Computed values

Mg1 P2 Tl2 in P63/mmc
functional: DFT (PBEsol)
remark: without LO-TO splitting
highest phonon wavenumber at q = 0 (without LO–TO splitting): 229 cm^-1

Hf4GaSe8 in F-43m
functional: SevenNet-0 (machine-learned potential)
remark: without LO-TO splitting
highest phonon wavenumber at q = 0 (without LO–TO splitting): 197 cm^-1

Tm3PbSi in Pm-3m
functional: DFT (PBEsol)
density of electronic states g(E) within roughly 0.2 eV on either side of the Fermi level: 5.338 states/eV per atom
degree of spin polarisation around EF: -92.27 %
max. atomic spin moment ms: 1.387 Bohr magnetons

Li2 Mg1 S4 Si1 in Aem2
functional: r2SCAN meta-GGA
remark: doubtful: the gap is so narrow that the bands may be inverted
harmonic average of the effective mass of holes over crystal directions: 1.152 m0

Hf3Co4Al in R-3m, on the lattice of Hf3Ru4Al
functional: PET-OMat-S (machine-learned potential)
bulk modulus: 115 GPa

Al2 S1 Se2 in I41md, at 2 GPa
functional: DFT (PBEsol)
harmonic average of the effective mass of holes over crystal directions: 0.431 m0

F4 Si1 in C2/c
functional: B3LYP
calculated Eg (direct): 10.52 eV

Ga1 In3 P4 in Amm2, +0.75% biaxial strain in the (001) plane
functional: DFT (PBEsol)
harmonic average of the effective mass of holes over crystal directions: 0.141 m0
strain-induced change in total energy: 0.783 meV/atom
mean biaxial stress (tension positive): 0.717 GPa

Cd7 S5 Se1 Te1 in R3m, at 6 GPa
functional: DFT (PBEsol)
mean atomic volume: 19.8 Å³/atom

Hf2 Se6 Sn1 in C2/m, +5.4% shear strain between [010] and [100]
functional: r2SCAN+rVV10
calculated energy band gap: 0.47 eV

Ga7P2Bi2Sb3 in R3m
functional: DFT (PBEsol)
mean atomic volume: 26.9 Å³/atom

3C-SiC in F-43m, +2% biaxial strain in the (111) plane
functional: AM05
harmonic average of the effective mass of holes over crystal directions: 0.508 m0
strain-induced change in total energy: 14.27 meV/atom
mean biaxial stress (tension positive): 10.91 GPa
experiment: unstrained SiC (3C, F-43m): hole mass = 0.45 m_e

C1 Ge1 Sn6 in Amm2
functional: PET-MAD-S 1.6 (machine-learned potential)
formation energy: 0.41 eV/atom

CaMgMo2N6 in P1
functional: SCAN
calculated Eg (direct): 0.467 eV

Ta1 W7 in C2/m
functional: DFT (PBEsol)
polycrystalline shear wave velocity: 2.768 km/s
Debye temperature ΘD from the average sound velocity: 365.9 K

Bi1 Co1 Cu1 in F-43m
functional: PET-OMat-S (machine-learned potential)
wavenumber of the lowest-lying optical phonon at the Brillouin zone centre (negative if imaginary): 122.8 cm^-1

Ge1 S2 in I-42d, +2% biaxial strain in the (100) plane
functional: MACE-MPA-0 (machine-learned potential)
mean atomic volume: 26.1 Å³/atom
experiment: unstrained Ge1 S2 (I-42d): volume = 22.88 Å³/atom (diffraction)

Ca6 Mg2 N1 in Fm-3m
functional: r2SCAN+rVV10
remark: doubtful: it includes the strain energy of another functional's geometry
formation energy: -0.37 eV/atom

Ag1 Al1 Cd2 Te4 in I-42m
functional: HSE06 hybrid DFT
calculated energy band gap: 1.79 eV

Al1 Ga7 Se6 Te2 in P3m1, at 4 GPa
functional: HSE06+D3
relative volume variation: -10.87 %

Cu1 In1 Li2 in F-43m
functional: r2SCAN meta-GGA
mean atomic volume: 15.4 Å³/atom

HfTiAsB in P63mc, on the lattice of HfTiAsP
functional: r2SCAN meta-GGA
C33: 203.2 GPa
C44: 90.23 GPa
Poisson's ratio (Voigt–Reuss–Hill average): 0.200
longitudinal wave velocity of the polycrystalline aggregate: 4.997 km/s
polycrystalline shear wave velocity: 3.060 km/s
Debye temperature ΘD from the average sound velocity: 387.4 K

Al1 As2 In1 in P3m1
functional: GW (G0W0@r2SCAN)
calculated energy band gap: 1.26 eV

Sb1 Se1 in Imm2
functional: r2SCAN+D3(BJ)
mean atomic volume: 29.1 Å³/atom

In2Ti2O7 in C2/m, +2% biaxial strain in the (001) plane, other dimensions held
functional: SevenNet-l3i5 (machine-learned potential)
strain-induced change in total energy: 9.556 meV/atom
mean biaxial stress (tension positive): 5.168 GPa

Bi2 Ca1 O6 Ti1 in R3
functional: AM05
remark: doubtful
harmonic average of the effective mass of holes over crystal directions: 2.938 m0

Ba1 Hg1 Si1 Sr1 in F-43m
functional: DFT (PBEsol)
mean atomic volume: 30.6 Å³/atom

C14H12O8S4 in P-1, at 3 GPa
functional: DFT-LDA
remark: doubtful
electron effective mass: 3.70 m0

Al3 Cd2 Ga1 Te8 in C2, on the lattice of Mg2Al3GaTe8
functional: DFT (PBEsol)
harmonic average of the effective mass of holes over crystal directions: 0.272 m0

Al1 Fe2 V1 in Fm-3m, +1% biaxial strain in the (001) plane
functional: r2SCAN meta-GGA
strain-induced change in total energy: 3.523 meV/atom
mean biaxial stress (tension positive): 4.999 GPa

Cu2 Ge1 Se3 in Cmc21, -0.5% biaxial strain in the (010) plane
functional: DFT (PBEsol)
remark: doubtful: the gap is so narrow that the bands may be crossed or inverted
calculated energy band gap: 0.04 eV
experiment: unstrained Cu2 Ge1 Se3 (Imm2): band gap = 0.78 eV (direct)

Al1 Co1 Fe1 in P63/mmc
functional: MACE-MPA-0 (machine-learned potential)
wavenumber of the lowest-lying optical phonon at the Brillouin zone centre (negative if imaginary): -175.6 cm^-1